Calculated properties

At the GGA-PBEsol level, Ag1 Al1 Hg2 Te4 [I-42m, no. 121] shows an E_form of -0.22 eV per atom.
At the r2SCAN+D3(BJ) level, ZrTiC2 [P-3m1] (on the lattice of ZrTiN2) shows a mean density of states in a window of roughly ±0.2 eV centred on E_F of 0.144 states/eV per atom.
At the HSE level, Br1 Ca1 I2 K1 [P1, no. 1] shows a D_calc of 3.179 g/cm^3, an average nearest-neighbor distance ⟨d_NN⟩ of 3.081 Å, a lattice parameter along the a axis of 7.947 Å, a lattice parameter b of 8.041 Å, a c lattice constant of 8.939 Å and a mean separation ⟨d⟩ between bromine and its 4 closest neighbors of 3.211 Å.
At the r²SCAN level, ScZrTi2P2 [I4mm] shows a mean density of states in a window of roughly ±0.2 eV centred on E_F of 0.686 states/eV per atom, an unscreened plasma energy averaged over polarisation directions of 3.592 eV, an in-plane Drude plasma frequency of 4.046 eV, a c-axis Drude plasma frequency of 2.443 eV, a product of resistivity and electron mean free path, averaged over directions of 13.94 10⁻¹⁶ Ω m² and a ρ_0λ within the basal plane of 10.99 10⁻¹⁶ Ω m².
According to WC, Bi1 S2 Ti1 [P-6m2, no. 187] has a net magnetization of 0.05 μ_B/atom.
At the GGA-PBEsol level, Hf1 N6 Ti5 [P-3m1, no. 164] shows a ρ_ab (phonon-limited, 300 K) of 17.59 μΩ-cm, a phonon resistivity ρ_ph parallel to c at room temperature of 17.17 μΩ-cm, an electron-phonon coupling strength λ of 0.673 and an electronic mean free path at room temperature of 4.303 nm.
At the HSE level, Pd1 Ti5 [P4/mmm, no. 123] shows a mean density of states in a window of roughly ±0.2 eV centred on E_F of 0.697 states/eV per atom, an arithmetic mean of the Voigt and Reuss shear moduli of 66.65 GPa, a VRH Young's modulus of 171.6 GPa, a second-order elastic constant C11 of 246.5 GPa, a second-order elastic constant C12 of 51.60 GPa and a second-order elastic constant C13 of 105.8 GPa.
According to GGA-PBEsol, Au2 Cd1 Pd1 [F222, no. 22] has a mean density of states in a window of roughly ±0.4 eV centred on E_F of 0.267 states/eV per atom, a largest normal-mode wavenumber at the simulation cell's Brillouin-zone center of 174.0 1/cm and a ΔE_mix vs. I4/mmm PdAu3 and I4/mmm PdCd3 of -116.5 meV atom⁻¹.
At the GGA-PBEsol level, Li1 Rh2 Ti1 [P4/mmm, no. 123] (lattice fixed to that of TiRh2Zn) (remark: doubtful) shows a ρλ product along [001] of 9.310 10⁻¹⁶ Ω m².
According to GAM, Ag1 N2 P1 [I-42d, no. 122] has a Debye temperature from elastic wave velocities of 558.6 K.
At the r2SCAN+rVV10 level, Cl4 I4 Pb3 Sn1 [P1, no. 1] shows an average volume per atom of 35.0 Å^3/atom.
At the MACE-MPA-0 (machine-learned potential) level, Z-phase NbCrN (uniaxial strain ε = +2% along [001]) shows an average volume per atom of 11.5 Å^3/atom. Experimentally, unstrained NbCrN (P4/nmm) has a volume of 11.36 Å³/atom (diffraction).
At the SevenNet-0 (machine-learned potential) level, N4 Sc4 Zr1 [I4/m, no. 87] shows an E_form of -1.74 eV per atom.
According to GGA-PBEsol, Br6 Cs1 W1 [R-3m, no. 166] (biaxially strained by +3% in the (0001) plane) has a mean density of states in a window of roughly ±0.2 eV centred on E_F of 1.295 states/eV per atom, a strain energy E_s of 3.540 meV atom⁻¹ and an average of the two in-plane principal stresses (tension taken as positive) of 0.445 GPa.
According to r2SCAN+D3(BJ), F6 Li1 Na1 Zr1 [P312, no. 149] (remark: doubtful) has a conduction-band effective mass of 5.84 m₀.
According to GGA-PBEsol, Ca1 Hg2 Te5 Zn2 [R3m, no. 160] (remark: without LO-TO splitting) has a highest-frequency Γ mode without LO–TO splitting of 228 1/cm.